First-principles data

| Crystal | Symmetry | expt. | Functional | Remark | Volume [Å³/atom] |
|---|---|---|---|---|---|
| geikielite (MgTiO3) | #148 | volume = 10.26 Å³/atom (diffraction) | rev-vdW-DF2 | - | 10.3 |
| skutterudite CeRu4Sb12 | - | - | HSEsol | - | 22.9 |
| monoclinic Ga4SnSe7 | #7 | volume = 26.25 Å³/atom (293 K, diffraction) | OFR2 | - | 26.2 |
| monoclinic ErCl3 | #12 | - | B3LYP | it relaxed far from the starting structure | 45.0 |
| zero-dimensional perovskite Cs4PbBr6 | R-3c | volume = 42.74 Å³/atom (293 K, diffraction) | vdW-DF2 | - | 45.8 |
| cubic Eu3S4 | #220 | volume = 22.14 Å³/atom (diffraction) | r2SCAN+rVV10 | - | 22.2 |
| orthorhombic BaV2O6·H2O | #19 | - | LAK | - | 13.7 |
| Mg2GeSe4 | Pnma | - | PBE0 | - | 24.0 |
| SiS2-type BeCl2 | - | volume = 22.58 Å³/atom (diffraction) | optB86b-vdW | - | 21.8 |
| monoclinic CrS | - | CrS (P63/mmc): volume = 14.81 Å³/atom (diffraction) | r2SCAN+D4 | - | 16.3 |
| orthorhombic Ba3GeS5 | #62 | volume = 27.49 Å³/atom (296 K, diffraction) | rVV10 | - | 28.1 |
| B2 YCu | - | - | PET-OMATPES (a learned potential that was trained on r2SCAN), at its own relaxed structure and not DFT's | - | 20.7 |
| gamma'-MoC | #194 | - | rev-vdW-DF2 | - | 10.4 |
| CsCl-type LaAg | - | volume = 26.58 Å³/atom (diffraction) | BEEF-vdW | - | 28.8 |
| orthorhombic MoBr3 | #59 | volume = 28.53 Å³/atom (diffraction) | B3LYP | it relaxed far from the starting structure | 88.7 |
| cubic ScPd | #221 | volume = 17.69 Å³/atom (diffraction) | PET-OMat (a learned potential that was trained on PBE), at its own relaxed structure and not DFT's | - | 18.2 |
| body-centered cubic V | - | volume = 13.82 Å³/atom (diffraction) | vdW-DF-cx | - | 13.0 |
| hydrophilite (CaCl2) | - | volume = 28.09 Å³/atom (diffraction) | revPBE | - | 30.5 |
| orthorhombic HfAu3 | #59 | - | r2SCAN-L | - | 18.4 |
| monoclinic Rb2Zn3(SeO3)4 | #14 | volume = 17.32 Å³/atom (293 K, diffraction) | MS2 | - | 17.7 |
| double perovskite Ba2NiWO6 | - | volume = 13.11 Å³/atom (diffraction) | rVV10 | - | 13.6 |
| layered LiVO2 | R-3m | - | PBE0 | - | 8.9 |
| double perovskite Ba2EuSbO6 | - | volume = 15.29 Å³/atom (diffraction) | LDA | - | 14.8 |
| cubic HoPt3 | #221 | volume = 16.71 Å³/atom (diffraction) | PBE | - | 17.3 |